We ran DFT-PBE on Ba substituting for Sr in SrTl (space group P4/mmm) (under +2.4% of biaxial strain in the (001) plane, 1 in 16) (remark: doubtful: it includes the strain energy of another functional's geometry) and found that its substitution energy is 0.0 eV.
When the (010) surface of TiVSi4 (space group P21/m) (3.6 Å film) is calculated with DFT-r2SCAN, the work function is 4.5 eV.
We ran DFT-PBEsol on the (111) surface of delta-TiH2 (space group Fm-3m) (23.0 Å film) and found that its work function is 4.2 eV.
When Te substituting for I (site 1 of 6) in AgCu5I6 (space group Pm) (8.33% Te) is calculated with DFT-PBE, the lattice constant a is 7.566 Å, the lattice constant b is 4.340 Å, the lattice constant c is 10.79 Å, the mean distance from the doped site to its 4 nearest neighbours is 2.551 Å and the change in volume per atom is -0.641 %.
When scandium niobate (ScNbO$_{4}$) (space group #7) is calculated with DFT-PBEsol, the formation energy is -3.2 eV per atom.
We ran revPBE on a film with its surfaces parallel to the (001) planes of tantalum disilicide (TaSi$_{2}$) (about 9 Å thick, with Hf for the outermost Ta) and found that its work function is 3.5 eV.
We ran DFT-PBE on a (110)-oriented surface of NaIn (space group #221) (13.4 Å film) and found that its work function is 2.9 eV.
We ran DFT-r2SCAN on a (010)-oriented surface of lead telluride (PbTe) (space group #194) (15.5 Å film) and found that its mean distance to the nearest neighbour is 3.151 Å, its distance between the film's outermost nuclei is 14.33 Å and its shortest distance between two atoms is 3.107 Å.
We ran DFT-PBE on a (100)-oriented surface of Sc$_{3}$Al$_{2}$N$_{5}$ (space group #12) (10.4 Å film) and found that its ionization energy is 4.5 eV.
We ran DFT-PBE on Ta on the Ti site in TiWSi$_{4}$ (space group #22) (1 in 6) (remark: doubtful: it includes the strain energy of another functional's geometry) and found that its substitution energy is 0.7 eV.
When a (001)-oriented surface of silver diphosphide (AgP$_{2}$) (space group #14) (7.2 Å film) is calculated with DFT-PBE, the surface energy is 0.9 J/m².
We ran SevenNet-0 (machine-learned potential) on a (110)-oriented surface of Hf$_{2}$TiC$_{3}$ (space group #139) (9.1 Å film) and found that its surface energy is 1.7 J/m².
We ran DFT-HSE06 on a (11$\bar{2}$0)-oriented surface of MgZnSe$_{2}$ (space group #160) (6.1 Å film) and found that its ionization energy is 6.4 eV.
When HgZnS$_{2}$ (space group #156) is calculated with Stillinger-Weber (force field), the shear modulus (Hill average) is 28.08 GPa, the Young's modulus (Hill average) is 76.04 GPa, the elastic constant C11 is 130.3 GPa, the elastic constant C12 is 67.35 GPa, the elastic constant C13 is 63.89 GPa and the elastic constant C33 is 130.0 GPa.
When AlCu (space group P4/mmm) is calculated with PET-OMat-S (machine-learned potential), the volume is 13 Å³ per atom. Experimentally, AlCu (C2/m) has a volume of 14.03 Å³/atom (diffraction).
When Zn on the Ga site (site 2 of 2) in YGa$_{2}$N$_{3}$ (space group #156) (1 in 8) is calculated with DFT-HSE06, the theoretical widest gap near the Fermi level is 1.765 eV, the theoretical gap between filled and empty levels is 0.000 eV, the net spin moment of the cell is 1 μB and the largest spin moment on one atom is 0.203 μB.
We ran PBE+D3 on zinc-blende aluminum arsenide and found that its bulk modulus is 70 GPa. In experiments on it, the bulk modulus is 77 GPa (zincblende).
We ran DFT-r2SCAN on a (001)-oriented surface of rutile-type zinc fluoride (7.8 Å film) and found that its surface energy is 0.9 J/m².
When WC-type CrC (space group P-6m2) is calculated with PW91, the theoretical band gap is 0.0 eV.
When a (11$\bar{2}$0)-oriented surface of TaNbC (space group #156) (9.3 Å film) is calculated with DFT-r2SCAN, the surface energy is 3.5 J/m².
When Fe$_{2}$Co$_{3}$Ag$_{3}$ (space group #99) is calculated with EAM (force field), the shear modulus (Hill average) is 49.08 GPa, the Young's modulus (Hill average) is 131.7 GPa, the elastic constant C11 is 195.5 GPa, the elastic constant C12 is 93.53 GPa, the elastic constant C13 is 126.9 GPa and the elastic constant C33 is 159.8 GPa.
We ran DFT-PBEsol on a (100)-oriented surface of tetragonal hafnia (8.9 Å film) and found that its mean distance to the nearest neighbour is 2.058 Å, its distance between the film's outermost nuclei is 7.281 Å and its shortest distance between two atoms is 2.012 Å.
We ran MACE-MPA-0 (machine-learned potential) on In$_{2}$Ga$_{3}$As$_{5}$ (space group #5) (remark: without LO-TO splitting) and found that its highest zone-center phonon is 240 cm⁻¹. When In0.4Ga0.6As (alloy, F-43m) is measured, the highest zone-centre phonon is 260 cm⁻¹ (far-infrared reflectivity).
We ran PBE+D3(BJ) on As on the Te site (6-fold site) in a sheet of Sb$_{2}$SeTe$_{2}$ (12.5% As) (remark: doubtful) and found that its work function is 5.4 eV.